{"compound": "CaYSi4N7", "space_group": "P63", "method": "a calculation of Ce³⁺'s light (PBEsol ΔSCF and a learned potential's force constants)", "width of each of the two Ce³⁺ emission bands at 300 K [meV]": 361}